rhombohedral C2MnO6 (R-3), two-dimensional crystal, 4L; DFT-HSE06; theoretical bandgap energy: 3.32 eV
Ga<sub>4</sub>PAs<sub>2</sub>Sb (P-42m), neutral P-on-As antisite defect (PAs), 32-atom supercell; DFT-HSE06; theoretical widest DOS gap near the Fermi level E<sub>F</sub>: 0.868 eV; theoretical gap between the highest occupied and lowest unoccupied levels: 0.868 eV
LaMn<sub>12</sub> (I4/mmm), Mo at the Mn position (MoMn) (14-fold site), dopant: Mo, 4.17%; r²SCAN+rVV10 (remark: doubtful: the run may have ended in a false, metastable or unconverged electronic or spin state); electronic density of states near the Fermi level (within about 0.4 eV): 0.999 states/eV per atom; DOS spin polarization near E<sub>F</sub>: -53.46 %; net spin magnetisation per cell: 79.75 Bohr magnetons; maximum spin magnetic moment on a single atom: 3.881 Bohr magnetons
Zr<sub>2</sub>TaFe (P4mm); DFT-PBEsol; theoretical bandgap energy: 0.00 eV
ScSe<sub>2</sub> (C2/m), (001) surface, 20.9 Å thin film; DFT (LDA); theoretical min. direct gap: 0.856 eV
Zr<sub>2</sub>AuAg (P4/mmm), (110) surface, 6.5 Å thin film; DFT-PBEsol; E<sub>vac</sub> − E<sub>F</sub>: 3.86 eV
CsMnInCl6 (P312), (11-20) surface, 13.1 Å film; DFT-r2SCAN; magnetization M: 0.56 μ_B/atom
FeB<sub>2</sub>O<sub>4</sub> (C2/c), neutral O vacancy (VO) (3-fold site), 28-atom supercell; LC-ωPBE (remark: not the ground state); theoretical widest DOS gap near the Fermi level E<sub>F</sub>: 9.124 eV; theoretical gap between the highest occupied and lowest unoccupied levels: 9.124 eV; net spin magnetisation per cell: 16 Bohr magnetons; maximum spin magnetic moment on a single atom: 3.605 Bohr magnetons
TaWSe4 (P-6m2), Mo substituting for W, 1 in 4; r²SCAN+rVV10; electronic density of states near the Fermi level (within about 0.4 eV): 0.360 states/eV per atom
La<sub>4</sub>Ag<sub>2</sub>O (I4/mmm); r²SCAN+D4; formation energy per atom: -0.98 eV atom⁻¹
BaNiSn (P213); DFT-HSE06; theoretical bandgap energy: 0.00 eV
α-dibismuth triselenide; r²SCAN+D4; theoretical widest DOS gap near the Fermi level E<sub>F</sub>: 0.657 eV; theoretical gap between the highest occupied and lowest unoccupied levels: 0.657 eV; vs measured: band gap 0.27 eV (tetradymite, 298 K)
CuInSiTe<sub>4</sub> (I-4), Mn at the Cu position (MnCu), on 1 of 5 sublattice sites; GAM (remark: doubtful: it includes the strain energy of another functional's geometry); energy of substitution: 0.07 eV
La<sub>6</sub>Ir<sub>2</sub>CoAu (R3), Pt at the Ir position (PtIr) (next to 1 Co and 6 La), on 1 of 6 sublattice sites; DFT-r2SCAN; energy of substitution: -0.68 eV
TiWSi (Pnma), (100) surface, 10.0 Å thin film; DFT-PBEsol; E<sub>vac</sub> − E<sub>F</sub>: 3.45 eV
PdAg<sub>5</sub>Sn<sub>2</sub> (P3m1), neutral interstitial Sn (Sn<sub>i</sub>), 32-atom supercell; DFT-HSE06 (remark: doubtful: the cell, or its vacuum, may be too small for this result); electronic density of states near the Fermi level (within about 0.4 eV): 0.276 states/eV per atom
Sc<sub>4</sub>Ag<sub>2</sub>InAl (R-3m); DFT-r2SCAN; electronic density of states near the Fermi level (within about 0.4 eV): 0.724 states/eV per atom
NaHgF3 (R3c), (11-20) surface, 11.7 Å film; MS0; conduction band minimum below the vacuum level: 5.01 eV
strontium metavanadate (C2/m), Y at the Sr position (Y<sub>Sr</sub>), on 1 of 6 sublattice sites; DFT-PBEsol; energy of substitution: -1.17 eV
ScV3Ru4 (P4/mmm), Mn substituting for V (site 2 of 3), 1 in 12; PET-OMat-S (machine-learned potential); energy of substitution: -0.05 eV
ZrCoGa<sub>2</sub> (Cmcm), (010) surface, 9.4 Å thin film; DFT (LDA); E<sub>vac</sub> − E<sub>F</sub>: 3.89 eV
Cs<sub>2</sub>OsO<sub>2</sub>Cl<sub>4</sub> (I4/mmm), (100) surface, 7.2 Å thin film; HISS; valence band maximum below the vacuum level: 7.71 eV
Au<sub>6</sub>Sn<sub>2</sub>Bi (C2/c); DFT-PBEsol; electronic density of states near the Fermi level (within about 0.4 eV): 0.375 states/eV per atom
silver orthothiophosphate (Pmn2<sub>1</sub>), Co at the Ag position (CoAg) (site 2 of 2), on 1 of 12 sublattice sites; DFT-HSE06; theoretical widest DOS gap near the Fermi level E<sub>F</sub>: 1.676 eV; theoretical gap between the highest occupied and lowest unoccupied levels: 1.676 eV; net spin magnetisation per cell: 2 Bohr magnetons; maximum spin magnetic moment on a single atom: 1.907 Bohr magnetons; vs measured: undoped Ag3PS4 (Pmn21): optical gap 2.43 eV (at room temperature, by diffuse reflectance)